r2SCAN+D4 run on monoclinic HfNbBi2 (space group P21/m, monoclinic) finished: net spin moment = 0.0 μB per atom
DFT-r2SCAN run on monoclinic Ca2InGa2GeSi2O12F (space group P21/m, monoclinic) finished: shear modulus G = 54 GPa, modulus of elasticity = 141 GPa
r2SCAN+rVV10 run on tetragonal Pb2PoTe (space group P4/mmm, tetragonal) finished: net spin moment = 0.0 μB per atom
r2SCAN+U run on Tl2Pb2VO5 (space group P21/m) (remark: the magnetic order is undecided) finished: maximum local magnetic moment = 0.75 μB, μ_0M_s = 0.04 T, FM stabilisation energy against the most favourable competing order = 0.0 meV per magnetic atom
DFT-HSE06 run on tetragonal Li2GeV2O8 (space group P-4, tetragonal), temperature: 300 finished: lattice thermal conductivity along the c axis at 300 K (BTE, HSE06) = 1.97 W/(m·K)
r2SCAN+U run on monoclinic CuTiO3 (copper(II) titanate) (space group Cc, monoclinic) finished: shear modulus G = 58 GPa, modulus of elasticity = 156 GPa
Boltzmann equation in the hybrid HSE06, with O's mass set to 64 run on delafossite CuRhO2 (space group R-3m), temperature: 300, mass of: O, mass: 64.0 finished: proportion of lattice thermal conductivity due to interband phonon tunnelling at 300 K (Boltzmann transport, HSE06, modified mass for one element) = 0.00 %, HSE06-BTE ratio of four-phonon to total scattering for heat-conducting modes at T = 300 K, with the mass of one atomic species altered = 11.0 %, MFP above which phonons carry half of the heat at 300 K (HSE06 Boltzmann transport, mass of one element altered) = 129.4 nm, lattice thermal conductivity along the a axis at 300 K from the Boltzmann transport equation using HSE06, with the mass of one element altered = 55.23 W/(m·K), HSE06 phonon thermal conductivity in the b direction at 300 K from Boltzmann transport theory with one element's mass artificially altered = 55.23 W/(m·K), κph parallel to c at 300 K from the Peierls–Boltzmann equation at the HSE06 level, with one element assigned a different mass = 47.30 W/(m·K)
DFT-r2SCAN run on BaNi2P8 (space group Fm-3m), (100) surface, no spin (remark: perhaps lowered by a distortion) finished: γ_surf = 0.3 J/m^2
DFT-PBEsol run on Zr2MoN2 (space group I4/mmm), (110) surface finished: vacuum work function = 2.9 eV
DFT-HSE06 run on trigonal Ga4Si2As2TeSe3 (space group P3m1, trigonal) finished: calculated bandgap energy = 1.2 eV
DFT-PBEsol run on Cu4SiAsSe4 (space group I-4) finished: net spin moment = 0.0 μB per atom
r2SCAN+rVV10 run on monoclinic ScAsTe3 (space group C2/m, monoclinic) finished: ρ = 5.59 g/cm^3, ΔE vs. competing phases = 25 meV atom⁻¹, cohesive energy = 3.66 eV atom⁻¹
DFT-r2SCAN run on KBa3Mn6Ga2As8 (space group P-3m1), (10-10) surface finished: γ_surf = 0.7 J/m^2
r2SCAN, from the optical spectrum run on cubic LiSc3O3N (space group Pm-3m, cubic) finished: ωp,intra = 4.44 eV
r2SCANh run on CaTiO3 (space group Pbcm) finished: atomic volume = 11 Å^3/atom [lab value: CaTiO3 (Pnma): volume 11.18 Å³/atom (diffraction)]
r2SCANh run on monoclinic HgZnSi2As3P (space group Pc, monoclinic) finished: calculated bandgap energy = 1.8 eV
r2SCAN+rVV10 run on trigonal Mg4Te3S(10-10) (space group P3m1, trigonal) finished: γ_surf = 0.4 J/m^2
fully quasi-harmonic phonons in HSE06 (with r2SCAN's k-mesh correction) run on monoclinic Zn3BeSi2O8 (space group C2, monoclinic) finished: αV/3 (300 K, full QHA, HSE06) = 3.7 ppm/°C
DFT-HSE06 run on Ag2SiO3 (space group P21/c) finished: calculated bandgap energy = 1.8 eV
DFT-r2SCAN run on orthorhombic TiSnO4 (space group Pnc2, orthorhombic) finished: calculated bandgap energy = 3.5 eV
r2SCAN+rVV10 run on tetragonal BeSiN2 (beryllium silicon nitride) (space group P-4m2, tetragonal) finished: atomic volume = 8 Å^3/atom [lab value: BeSiN2 (Pna21): volume 8.36 Å³/atom (diffraction)]
DFT-r2SCAN run on tetragonal HgCdBe2Te4 (space group I-42m, tetragonal) finished: electronic contribution to the dielectric constant from r2SCAN = 8.30
DFT-PBEsol run on cubic TiCoRuAl (space group F-43m, cubic) finished: atomic volume = 13 Å^3/atom
DFT-r2SCAN run on SrFe2S3 (space group Pmc21) finished: shear modulus G = 15 GPa, modulus of elasticity = 39 GPa